{"compound": "Ag2TiSnO6", "space_group": "C2", "method": "r2SCAN+rVV10", "volume [Å³/atom]": 14.6}
{"compound": "Bi2Mn2O7", "space_group": "Fd-3m", "method": "r2SCAN", "volume [Å³/atom]": 11.8}
{"compound": "MgFeSnO4", "space_group": "P4_122", "method": "r2SCAN+U", "volume [Å³/atom]": 11.8}
{"compound": "IrAg", "space_group": "Pmmn", "method": "r2SCAN", "volume [Å³/atom]": 15.6}
{"compound": "TaFe2Rh", "space_group": "P4mm", "method": "r2SCAN", "volume [Å³/atom]": 13.7}
{"compound": "ZnNbF6", "space_group": "Cmmm", "method": "r2SCAN", "volume [Å³/atom]": 13.2}
{"compound": "ScSbF6", "space_group": "Pnma", "method": "r2SCAN+rVV10", "volume [Å³/atom]": 13.0}
{"compound": "La3Mn2N5", "space_group": "Immm", "method": "r2SCAN", "volume [Å³/atom]": 14.6}
{"compound": "CoTi2Te5", "space_group": "P-3m1", "method": "r2SCAN+rVV10", "volume [Å³/atom]": 26.3}
{"compound": "Ti3VN4", "space_group": "Cmmm", "method": "r2SCAN", "volume [Å³/atom]": 9.4}
{"compound": "Sc2ZrTaN5", "space_group": "P-1", "method": "r2SCAN", "volume [Å³/atom]": 12.4}
{"compound": "Sn2VO6", "space_group": "P2_1/c", "method": "r2SCAN+U+rVV10", "volume [Å³/atom]": 11.2}
{"compound": "YHfGe2N5", "space_group": "P2_1/m", "method": "r2SCAN", "volume [Å³/atom]": 12.0}
{"compound": "RuO(PO4)", "space_group": "C2/c", "method": "r2SCAN", "volume [Å³/atom]": 12.1}
{"compound": "LiZn3Sc2S6", "space_group": "P3m1", "method": "r2SCAN+rVV10", "volume [Å³/atom]": 18.7}
{"compound": "Zn3TiO5", "space_group": "Pca2_1", "method": "r2SCAN", "volume [Å³/atom]": 11.2}
{"compound": "Fe3Rh4Cd", "space_group": "Im-3m", "method": "r2SCAN", "volume [Å³/atom]": 14.2}
{"compound": "YFe2GaGe", "space_group": "I4mm", "method": "revTPSS", "volume [Å³/atom]": 15.8}
{"compound": "Ga2RuOS2", "space_group": "Pc", "method": "r2SCAN+rVV10", "volume [Å³/atom]": 17.9}
{"compound": "RuSbTe4", "space_group": "P21/m", "method": "r2SCAN+rVV10", "volume [Å³/atom]": 28.2}
{"compound": "MgVBe2", "space_group": "Pmm2", "method": "r2SCAN", "volume [Å³/atom]": 13.2}
{"compound": "MgV3Si2O8", "space_group": "C2/c", "method": "r2SCAN+U", "volume [Å³/atom]": 9.8}
{"compound": "lithium magnesium phosphate", "space_group": "Pnma", "method": "r2SCAN", "volume [Å³/atom]": 10.0, "lab value": "volume 10.05 Å³/atom (diffraction)"}
{"compound": "VCrAl4", "space_group": "P6_422", "system": "NM calculation", "method": "r2SCAN", "volume [Å³/atom]": 14.3}
{"compound": "BiSc2Se5", "space_group": "C2/m", "method": "r2SCAN+rVV10", "volume [Å³/atom]": 26.1}
{"compound": "AuSbO", "space_group": "C2/c", "method": "r2SCAN+rVV10", "volume [Å³/atom]": 18.7}
{"compound": "Ba5NiO2", "space_group": "P2_1/m", "method": "r2SCAN", "volume [Å³/atom]": 42.9}
{"compound": "ScCoPt2", "space_group": "I4/mmm", "method": "r2SCAN", "volume [Å³/atom]": 15.2}
{"compound": "strontium carbide", "space_group": "C2/m", "method": "r2SCAN+rVV10", "volume [Å³/atom]": 19.1, "lab value": "SrC2 (I4/mmm): volume 19.09 Å³/atom (diffraction)"}
{"compound": "Ag2CdSnTe4", "space_group": "I-42m", "method": "r2SCAN+rVV10", "volume [Å³/atom]": 33.3}
{"compound": "AgMoPO4F2", "space_group": "C2", "method": "r2SCAN+U", "volume [Å³/atom]": 14.8}
{"compound": "InTi2N3", "space_group": "P-3m1", "method": "r2SCAN", "volume [Å³/atom]": 10.5}